DFT results

| Formula | Space group | System | Method | Remark | Result | experimental value |
|---|---|---|---|---|---|---|
| Ti3Nb3Al2C4 | P-3m1 | - | DFT-PBEsol | - | V/N 12.8 Å3/atom | - |
| 1T-SnSe2 | P-3m1 | +2.4% biaxial strain in the (0001) plane | PBE0 | doubtful: the step to a band edge, which was taken from another method's bands, may not hold here | calculated min. direct gap 1.452 eV | unstrained SnSe2 (P-3m1): smallest direct gap 1.62 eV (optical measurement) |
| GeZrO4 | P-4m2 | - | vdW-DF-cx | - | electron band mass 0.24 mₑ | - |
| monoclinic iron metagermanate | #15 | -1.5% biaxial strain in the (001) plane | PET-OMat-S (machine-learned potential) | doubtful: it relaxed to a cell whose proportions differ from the given one's by over 8% | strain-induced change in total energy 3.037 meV atom⁻¹; mean in-plane stress σ∥ (positive = tensile) -2.701 GPa | - |
| orthorhombic FeNiB2 | #38 | - | DFT-PBEsol | - | longest Fe bond length in the first coordination shell 2.128 Å | - |
| tetragonal ordered Ba0.5Sr0.5TiO3 | #99 | - | GW (G₀W₀@PBE) | - | calculated electronic band gap 3.35 eV | Ba0.5Sr0.5TiO3 (alloy, Pm-3m): optical gap 3.96 eV (film) |
| orthorhombic indium(III) oxide | #43 | - | PBE+D3(BJ) | - | calculated electronic band gap 0.57 eV | In2O3 (bixbyite, Ia-3): band gap 2.93 eV |
| orthorhombic CsNa5S6 | #38 | - | HSE06@PBE | - | calculated electronic band gap 1.84 eV | - |
| bulk Janus 3R-MoSSe | - | - | MACE-MPA-0 (machine-learned potential) | doubtful: it includes the strain energy of another functional's geometry | formation enthalpy -0.74 eV per atom | - |
| trigonal ordered ZnSe0.5Te0.5 | #156 | +1% uniaxial strain along [0001] | Stillinger-Weber (force field) | without LO-TO splitting | highest Γ-point phonon frequency 313 1/cm | - |
| hexagonal WRuSi | #189 | - | PET-OMat-S (machine-learned potential) | - | Hill shear modulus 114.1 GPa; Hill Young's modulus EH 298.2 GPa; C11 441.0 GPa; C12 174.9 GPa; C13 181.6 GPa; C33 371.7 GPa | - |
| orthorhombic ordered Sn0.5Ge0.5O2 | #65 | +1.5% biaxial strain in the (001) plane | DFT-PBEsol | - | V/N 11.0 Å3/atom | - |
| AuCuO4Br2 | - | ultrathin sheet | DFT-PBE | - | directionally averaged hole effective mass (harmonic mean) 0.840 mₑ | - |
| hexagonal WSbI | #187 | at 1.5 GPa | rev-vdW-DF2 | - | near-Fermi-level density of states (DOS, window half-width ≈ 0.2 eV) 0.904 states/eV per atom | - |
| hexagonal TaVN2 | #187 | - | DFT-PBEsol | - | cell length a 2.837 Å; c 5.490 Å; D_calc 11.28 g/cm³; nearest-neighbor distance averaged over all atoms 2.112 Å | - |
| monoclinic Sc2SeTe2 | #8 | - | PBE+D3(BJ) | - | D_calc 5.859 g/cm³; nearest-neighbor distance averaged over all atoms 2.827 Å; cell length a 15.63 Å; b-axis length 3.727 Å; c 8.301 Å; conventional-cell β 96.27 ° | - |
| Bi3SbS6 | - | ultrathin sheet | DFT-PBE | - | nearest-neighbor distance averaged over all atoms 2.722 Å; thickness d from the bottommost to the topmost atom 6.617 Å; cell length a 4.016 Å; b-axis length 7.005 Å; S-site bond distance averaged over the first neighbor shell 2.859 Å | - |
| orthorhombic MgCu2CrF7 | #74 | - | PBE+U | - | largest local magnetic moment (spin contribution) 2.970 Bohr magnetons | - |
| tetragonal LaSbTe | #129 | -1.6% biaxial strain in the (110) plane | PET-OMat-S (machine-learned potential) | - | V/N 30.6 Å3/atom | - |
| trigonal ordered Hf0.5Zr0.25Ti0.25Se2 | #164 | -1.2% biaxial strain in the (0001) plane | r2SCAN+D3(BJ) | - | strain-induced change in total energy 3.489 meV atom⁻¹; mean in-plane stress σ∥ (positive = tensile) -1.818 GPa | - |
| tetragonal SnCd2F6 | #139 | - | DFT-PBE | - | cell length a 3.951 Å; c 17.02 Å; D_calc 5.719 g/cm³; nearest-neighbor distance averaged over all atoms 2.410 Å | - |
| tetragonal cesium silver antimony bromide | #123 | - | DFT-PBEsol | - | near-Fermi-level density of states (DOS, window half-width ≈ 0.2 eV) 0.137 states/eV per atom | - |
| trigonal indium(III) arsenate | #152 | +2.4% biaxial strain in the (0001) plane | DFT-PBEsol | - | strain-induced change in total energy 0.765 meV atom⁻¹; mean in-plane stress σ∥ (positive = tensile) 0.790 GPa | - |
| orthorhombic cadmium metastannate | #62 | - | DFT-PBE | doubtful: it includes the strain energy of another functional's geometry | formation enthalpy -1.39 eV per atom | - |
| rhombohedral ordered In0.8Al0.2P | #160 | +2% uniaxial strain along [0001] | vdW-DF-cx | - | electron band mass 0.08 mₑ | - |
| rhombohedral Sc2LaAlO6 | #146 | - | PW91 | - | calculated min. direct gap 4.297 eV | - |
| Fe5Pt2Ni3 | P2/m | at 4 GPa | DFT-r2SCAN | - | near-Fermi-level density of states (DOS, window half-width ≈ 0.2 eV) 0.573 states/eV per atom; spin polarization near the Fermi level -50.37 %; largest local magnetic moment (spin contribution) 2.971 Bohr magnetons | - |
| monoclinic Ni3Cu3Sn2 | #6 | at 6 GPa | PET-MAD-S 1.6 (machine-learned potential) | - | V/N 12.6 Å3/atom | - |
| trigonal Mg3Zn3S5Se | #156 | - | revPBE | doubtful: it includes the strain energy of another functional's geometry | formation enthalpy -1.05 eV per atom | - |
| cubic AgCuPtSn | #216 | - | DFT-PBEsol | - | formation enthalpy -0.14 eV per atom | - |
| rhombohedral ordered RuGe0.25Si0.75 | #146 | +1.2% uniaxial strain along [0001] | DFT-r2SCAN | - | mean transverse strain ε_trans -0.268 % | - |
| Mn2Ag2F7 | Imma | - | PBE+U | - | V/N 14.7 Å3/atom | - |